Computed values

crystal, space group, case, experiment, method, result
1T-hafnium diselenide, -, -, band gap = 1.1 eV, r2SCAN+rVV10, calculated bandgap energy 0.81 eV
CaSrGe, Pnma, on the lattice of SrCaSn, -, DFT (PBE), ⟨dNN⟩ 3.260 Å; avg. NN distance at the Ge site (9 neighbors) 3.461 Å
magnesium germanium nitride, P3m1, +3% uniaxial strain along [0001], -, DFT-LDA, strain energy 8.797 meV atom⁻¹; uniaxial stress σ (positive in tension) 8.017 GPa
SnSi5, P3m1, +3.6% shear strain between [0001] and [11-20], -, HSE06 hybrid DFT, calculated smallest valence-to-conduction band gap at the same k-point 1.027 eV